Task: estimate the PBE result for CsInP2S6 in Imm2.
Answer: computed bandgap 1.34 eV

Task: estimate the PBEsol+D3(BJ) result for kyawthuite (BiSbO4) ([010]–[001] shear strain: +3.6%).
Answer: strain energy Es 4.987 meV per atom and shear stress τ 3.466 GPa

Task: estimate the LDA result for Li2Y in Fd-3m (on the lattice of Li2Ca).
Answer: average nearest-neighbor distance 3.178 angstrom and average of the 16 shortest interatomic distances from the Y site 3.563 angstrom

Task: estimate the rigid-ion Morse (force field) result for ordered Sn0.5Si0.5O2 in P2 ((100) biaxial strain, ε = +2.4%).
Answer: strain energy Es 3.160 meV per atom and direction-averaged in-plane stress σip (positive for tension) 1.484 GPa

Q: What does HSE06 give for V4AlTe8 in F-43m?
A: The net magnetization is 0.54 μ_B/atom.

Q: What does PBEsol give for MnNi3 in P4/mmm?
A: The net magnetization is 0.00 μ_B/atom.
In the lab, MnNi3 (Cu3Au type, Pm-3m) shows a saturation moment per atom of 1.1 μB (0 K, ordered).

Q: What does PBE give for Mg2Cd3HgTe6 in Cm?
A: The electron effective mass m* is 0.08 m0.

Task: estimate the PBE+D3(BJ) result for WMoS2Se2 in P-6m2 (remark: without LO-TO splitting).
Answer: ω_max(Γ) 455 cm^-1

Task: estimate the HSE06 result for SnGeSiCO8 in Imm2.
Answer: computed Eg^dir 3.873 eV

Task: estimate the PBE result for 4H-SiC ((0001) biaxial strain, ε = -2.4%).
Answer: computed bandgap 2.02 eV
In the lab, unstrained SiC (4H, P63mc) shows a band gap of 3.26 eV (indirect).

Task: estimate the LDA result for Cu2NF in P-4m2 (+3.6% uniaxial strain parallel to [110]).
Answer: computed bandgap 0.00 eV

Q: What does r2SCAN+rVV10 give for BN in P-6m2 (relaxed from P-6m2)?
A: The volume is 8.7 A^3/atom.
Experimentally, BN (F-43m) has a volume of 5.91 Å³/atom (diffraction).

Task: estimate the HSE06+D3(BJ) result for ScSiGeNbO8 in I-4m2.
Answer: computed bandgap 4.87 eV

Task: estimate the r²SCAN result for ordered In0.4Ga0.6N in R3m ([1-100]–[11-20] shear strain: +3%).
Answer: computed Eg^dir 0.435 eV
As measured, In0.4Ga0.6N (alloy, P63mc) has a band gap of 2.05 eV (film, optical transmission).

Q: What does PET-OMat-S+D3(BJ) (machine-learned potential) give for ordered Cd0.5Zn0.5S in P3m1 ((0001) biaxial strain, ε = -2.4%)?
A: The volume is 21.5 A^3/atom.

Task: estimate the LDA result for WMoS2Te2 in P-6m2 (+1% uniaxial strain parallel to [0001]).
Answer: strain energy Es 0.264 meV per atom and uniaxial normal stress (compression negative) 0.506 GPa